DFT results

cubic AuIn₂ (No. 225) was studied in PBEsol+SOC, where its atomic volume equals 23.1 Å³ per atom. As measured, AuIn2 (Fm-3m) has a volume of 22.91 Å³/atom (diffraction). rhombohedral MgAl₂B₆ (No. 166) was studied in rSCAN (remark: doubtful: it includes the strain energy of another functional's geometry), where its formation energy equals -0.16 eV per atom.